Computed values

At the MS2 level, rock-salt tin antimonide shows a mean Fermi velocity of 13.66 10⁵ m/s, a shear modulus (Hill average) of 29.52 GPa, a Young's modulus (Hill average) of 76.58 GPa, an elastic constant C11 of 146.7 GPa, an elastic constant C12 of 20.99 GPa and an elastic constant C44 of 16.83 GPa.
According to PBE+D3(BJ), rhombohedral BiInSb$_{2}$Te$_{6}$ (space group R3m) has a lattice constant a of 4.304 Å, a lattice constant c of 59.24 Å, a density of 6.987 g/cm³, a mean distance to the nearest neighbour of 3.023 Å, a shortest distance from Bi to its first shell of neighbours of 3.053 Å and a longest distance from Bi to its first shell of neighbours of 3.248 Å.
At the PBE+D3 level, a 2D slab of ordered In$_{0.75}$Ga$_{0.25}$Te$_{0.5}$Se$_{0.5}$ (+2% in-plane uniaxial strain perpendicular to the shortest lattice vector) shows a mean electron effective mass of 0.18 electron masses.
According to PBE, tetragonal CoAl$_{2}$ (space group I4/mmm) has a density of states within about 0.4 eV of the Fermi level of 0.578 states/eV per atom.
At the r2SCAN level, TiSi2 (space group Immm) shows a lowest optical phonon at the zone centre (negative if imaginary) of 218.4 cm⁻¹.
According to r2SCAN, orthorhombic ordered W$_{0.5}$Mo$_{0.5}$ (space group Pmm2) (+2.4% [010] uniaxial strain, lateral dimensions fixed) has a density of states within about 0.2 eV of the Fermi level of 0.478 states/eV per atom.
At the PBE+D3(BJ) level, trigonal ordered In$_{0.25}$Ga$_{0.75}$Se$_{0.5}$S$_{0.5}$ (space group P3m1) (at 1 gigapascals) shows a calculated band gap of 0.99 eV.
At the PBE0 level, wurtzite SiGe (space group P63mc) (+2.4% biaxial strain in the (10-10) plane, other dimensions held) shows a calculated smallest direct gap of 1.606 eV.
According to PBE, tetragonal copper indium oxide (space group P4mm) has a lattice constant a of 3.997 Å, a lattice constant c of 3.294 Å, a density of 6.640 g/cm³, a mean distance to the nearest neighbour of 2.073 Å, a shortest distance from Cu to its first shell of neighbours of 2.013 Å and a longest distance from Cu to its first shell of neighbours of 2.013 Å.
At the PET-OMAD-S (machine-learned potential) level, orthorhombic carborundum (space group Amm2) (biaxial ε$_{∥}$ = +3%, (001) plane) shows an energy relative to the unstrained cell of 20.23 meV/atom and a mean in-plane stress, positive in tension of 9.562 GPa.
At the PBE+D4 level, trigonal ordered CuAl$_{0.5}$Ga$_{0.5}$O$_{2}$ (space group P$\bar{3}$1m) shows a mean electron effective mass of 0.55 electron masses.
According to MACE-MPA-0+D3(BJ) (machine-learned potential), orthorhombic SbNbO$_{4}$ (space group Pnna) has a volume of 14.1 Å³ per atom. As measured, SbNbO4 (Pna21) has a volume of 13.47 Å³/atom (diffraction).
According to PBEsol, cubic Pb$_{2}$CaMoO$_{6}$ (space group Fm$\bar{3}$m) (remark: doubtful) has a hole mass (harmonic mean over directions) of 1.890 m_e.
According to optB88-vdW, zinc aluminate spinel has a calculated smallest direct gap of 4.481 eV.
According to SevenNet-l3i5 (machine-learned potential), cubic double perovskite ScPb$_{2}$SbO$_{6}$ (biaxial ε$_{∥}$ = -0.5%, (111) plane) (remark: doubtful: the cells may differ in a second way, such as a distortion that only some of them made, so their differences needn't come from the stated change) has an energy relative to the unstrained cell of 0.191 meV/atom and a mean in-plane stress, positive in tension of -1.080 GPa.
At the LDA level, trigonal Mo$_{2}$TiSe$_{6}$ (space group P$\bar{3}$m1) (remark: doubtful: it includes the strain energy of another functional's geometry) shows a formation energy of -0.68 eV per atom.